Calculated properties

tetragonal Pt$_2$AuIn (P4/mmm) was studied in MACE-MPA-0 (machine-learned potential) (remark: without LO-TO splitting), where its highest-frequency Γ mode without LO–TO splitting equals 151 cm⁻¹. Within PET-OMat-S (machine-learned potential), Sn2CGe (P63mc) (-3.6% biaxial strain in the (10-10) plane, other dimensions held) (remark: without LO-TO splitting) is found to have a highest-frequency Γ mode without LO–TO splitting of 537 cm⁻¹. trigonal Be$_3$Hg$_5$S$_6$Se$_2$ (P3m1) was studied in MACE-MPA-0 (machine-learned potential) (remark: without LO-TO splitting), where its highest-frequency Γ mode without LO–TO splitting equals 577 cm⁻¹. tetragonal oxygen difluoride (OF$_2$) (I4$_1$/amd) (pressure: 0.5 GPa) was studied in rVV10 (remark: without LO-TO splitting), where its highest-frequency Γ mode without LO–TO splitting equals 920 cm⁻¹. Within DFT (r2SCAN), triclinic Ag$_4$Ti$_2$S$_2$Te$_3$Se (P1) (remark: without LO-TO splitting) is found to have a highest-frequency Γ mode without LO–TO splitting of 378 cm⁻¹. NaAgGa2S2Te2 (C2) (on the lattice of NaAgAl2S2Te2) was studied in DFT-PBEsol (remark: without LO-TO splitting), where its highest-frequency Γ mode without LO–TO splitting equals 340 cm⁻¹. MgPd3Cu2 (P-3m1) was studied in hybrid DFT (HSE06) (remark: without LO-TO splitting), where its highest-frequency Γ mode without LO–TO splitting equals 284 cm⁻¹. Within PET-OMat-S (machine-learned potential), tetragonal Pt$_5$Cd (P4/mmm) (remark: without LO-TO splitting) is found to have a highest-frequency Γ mode without LO–TO splitting of 176 cm⁻¹. orthorhombic La$_3$Y$_3$Zn$_3$AlSn$_2$ (Imm2) was studied in DFT-PBEsol (remark: without LO-TO splitting), where its highest-frequency Γ mode without LO–TO splitting equals 235 cm⁻¹. tetragonal Cu$_3$AsS$_4$ (I$\bar{4}$2m) (uniaxial strain ∥ [100]: +2%) was studied in DFT-PBEsol (remark: without LO-TO splitting), where its highest-frequency Γ mode without LO–TO splitting equals 325 cm⁻¹. Within PET-OMat-S (machine-learned potential), cubic RuPb (Pm$\bar{3}$m) (remark: without LO-TO splitting) is found to have a highest-frequency Γ mode without LO–TO splitting of 130 cm⁻¹. Within DFT-PBEsol, monoclinic In$_4$Sb$_3$P (Cm) (uniaxial strain ∥ [001]: +1%) (remark: without LO-TO splitting) is found to have a highest-frequency Γ mode without LO–TO splitting of 279 cm⁻¹. Within PET-OMAD-S (machine-learned potential), tetragonal BeAg2SiS4 (I-4, no. 82) (remark: without LO-TO splitting) is found to have a highest-frequency Γ mode without LO–TO splitting of 521 cm⁻¹. Within DFT (r2SCAN), orthorhombic BaSr$_3$SbBr$_5$ (Imm2) ((010) biaxial strain, ε$_∥$ = -2.4%, ε$_⊥$ = 0) (remark: without LO-TO splitting) is found to have a highest-frequency Γ mode without LO–TO splitting of 166 cm⁻¹. Within DFT-PBEsol, zincblende beryllium oxide (pressure: 2 GPa) (remark: without LO-TO splitting) is found to have a highest-frequency Γ mode without LO–TO splitting of 735 cm⁻¹. Experiment gives BeO (bromellite, P63mc) at ambient pressure a highest zone-centre phonon of 1097 cm⁻¹ (Raman). cubic AgSn$_2$ (Fm$\bar{3}$m) (+1.6% (111) biaxial strain) was studied in DFT (r2SCAN) (remark: without LO-TO splitting), where its highest-frequency Γ mode without LO–TO splitting equals 121 cm⁻¹. Within rVV10, rhombohedral In$_4$Se$_3$S (R3m) (+1% (0001) biaxial strain) (remark: without LO-TO splitting) is found to have a highest-frequency Γ mode without LO–TO splitting of 239 cm⁻¹. MoNi5 (Cmmm) was studied in SevenNet-0 (machine-learned potential) (remark: without LO-TO splitting), where its highest-frequency Γ mode without LO–TO splitting equals 279 cm⁻¹. tetragonal Sr$_4$Cd$_4$SiGe$_3$ (I4mm) (keeping the Ca$_4$Cd$_4$SiGe$_3$ lattice) was studied in DFT-PBEsol (remark: without LO-TO splitting), where its highest-frequency Γ mode without LO–TO splitting equals 252 cm⁻¹. Within DFT (LDA), rhombohedral SnSb$_2$Te$_4$ (R$\bar{3}$m) (+1.2% (0001) biaxial strain) (remark: without LO-TO splitting) is found to have a highest-frequency Γ mode without LO–TO splitting of 162 cm⁻¹. When unstrained SnSb2Te4 (rhombohedral septuple-layer, R-3m) is measured, the highest zone-centre phonon is 162.4 cm⁻¹ (single crystal, 300 K, Raman). Within rVV10, trigonal NbMoSe$_3$Te (P3m1) (remark: without LO-TO splitting) is found to have a highest-frequency Γ mode without LO–TO splitting of 288 cm⁻¹. Within hybrid DFT (HSE06), tetragonal AuInAg$_2$ (P4/mmm) (remark: without LO-TO splitting) is found to have a highest-frequency Γ mode without LO–TO splitting of 140 cm⁻¹. monoclinic SbSeCl (P2$_1$/m) (keeping the AsSeCl lattice) was studied in SevenNet-0+D3(BJ) (machine-learned potential) (remark: doubtful: it relaxed to a cell whose proportions differ from the given one's by over 8%; without LO-TO splitting), where its highest-frequency Γ mode without LO–TO splitting equals 234 cm⁻¹. tetragonal Cs$_5$AgCl$_4$ (I4/mmm) (keeping the Cs$_5$AgBr$_4$ lattice) was studied in DFT (r2SCAN) (remark: without LO-TO splitting), where its highest-frequency Γ mode without LO–TO splitting equals 122 cm⁻¹. cubic Na$_2$Rh (Fm$\bar{3}$m) (pressure: 4 GPa) was studied in DFT (LDA) (remark: doubtful; without LO-TO splitting), where its highest-frequency Γ mode without LO–TO splitting equals 211 cm⁻¹. AgHg2LuSe2S2 (Cm) was studied in PET-MAD-S 1.6 (machine-learned potential) (remark: without LO-TO splitting), where its highest-frequency Γ mode without LO–TO splitting equals 297 cm⁻¹. Within PET-OMat-S (machine-learned potential), tetragonal La$_2$Pt (I4/mcm) (remark: without LO-TO splitting) is found to have a highest-frequency Γ mode without LO–TO splitting of 116 cm⁻¹. Within DFT-PBEsol, cubic NbV$_2$ (Fd$\bar{3}$m) (remark: without LO-TO splitting) is found to have a highest-frequency Γ mode without LO–TO splitting of 360 cm⁻¹. Within DFT (r2SCAN), Y6ZnGeN8 (P-42m) (remark: without LO-TO splitting) is found to have a highest-frequency Γ mode without LO–TO splitting of 645 cm⁻¹. tetragonal Hf$_5$Mg (P4/mmm) was studied in DFT (r2SCAN) (remark: without LO-TO splitting), where its highest-frequency Γ mode without LO–TO splitting equals 227 cm⁻¹. BSe (R-3m) (-0.8% biaxial strain in the (0001) plane) was studied in PET-MAD-S 1.6+D3(BJ) (machine-learned potential) (remark: without LO-TO splitting), where its highest-frequency Γ mode without LO–TO splitting equals 1014 cm⁻¹. rhombohedral WSSe (R3m) (+0.5% (0001) biaxial strain) was studied in rev-vdW-DF2 (remark: without LO-TO splitting), where its highest-frequency Γ mode without LO–TO splitting equals 407 cm⁻¹. Measurements on WSSe (P3m1) find a highest zone-centre phonon of 422 cm⁻¹ (film, 1 layer, 10 K, Raman).